[GGA-PBEsol] B2C2Sr (P4/mbm): V/N = 11.7 A^3/atom
[SevenNet-l3i5 (machine-learned potential)] CTiZr3 (Pm-3m): V/N = 19.3 A^3/atom
[vdW-DF3-opt1] Al2CV6 (Immm): V/N = 12.7 A^3/atom
[r²SCAN] AlBP2 (R3m), at 4.5 GPa: V/N = 15.4 A^3/atom
[r²SCAN] YRh2PtB (P4/mmm): V/N = 14.9 A^3/atom
[DFT-LDA] AlCuScZn (F-43m): V/N = 14.5 A^3/atom
[PET-OMat-S (machine-learned potential)] Au5Nb (P2/m): V/N = 18.0 A^3/atom
[vdW-DF3-opt2] BIn3N4 (P-43m), at 9 GPa: V/N = 12.0 A^3/atom
[DFT-LDA] HfNi2Si2 (I4/mmm), +1% uniaxial strain along [001]: V/N = 13.0 A^3/atom
[DFT-LDA] IKO6Sr2 (R-3), -0.75% biaxial strain in the (11-20) plane (remark: doubtful: the cells may differ in a second way, such as a distortion that only some of them made, so their differences needn't come from the stated change): V/N = 14.8 A^3/atom
[MACE-MPA-0 (machine-learned potential)] AgBaCa2 (P4/mmm): V/N = 38.2 A^3/atom
[PET-OMat-S (machine-learned potential)] MoNb2P4Ta (Pmm2): V/N = 15.7 A^3/atom
[r²SCAN] R-phase BiFeO3, -1.5% uniaxial strain along [0001]: V/N = 12.3 A^3/atom; vs lab value: unstrained BiFeO3 (R3c): volume 12.48 Å³/atom (diffraction)
[PET-MAD-S 1.6 (machine-learned potential)] AlAsGa2P2 (P3m1), +1.2% biaxial strain in the (0001) plane: V/N = 21.5 A^3/atom
[GGA-PBEsol] F2Ra2Te (I4/mmm): V/N = 28.0 A^3/atom
[r²SCAN] Sc2AlN3 (Immm), -1% uniaxial strain along [001]: V/N = 10.4 A^3/atom
[HSE] Cr2MnTe4 (P-1): V/N = 25.9 A^3/atom
[SCAN+rVV10] O2Sr (C2/c): V/N = 14.8 A^3/atom; vs lab value: O2Sr (I4/mmm): volume 13.76 Å³/atom (diffraction)
[GGA-PBEsol] Au2ScSn (I4/mmm): V/N = 19.2 A^3/atom
[MS2] CdMgSe2 (P4/mmm): V/N = 21.6 A^3/atom
[r²SCAN] As4Ga3In2Sb (R3m): V/N = 26.3 A^3/atom
[HSE] TiMo2V (F-43m): V/N = 14.9 A^3/atom
[GGA-PBEsol] AuHfPdPt (F222): V/N = 16.3 A^3/atom
[HSE] CsCl-type AuMg, +2.25% biaxial strain in the (001) plane (remark: doubtful: the k-mesh, or the interpolation on it, may be too coarse): V/N = 18.1 A^3/atom; vs lab value: unstrained AuMg (Pm-3m): volume 17.48 Å³/atom (diffraction)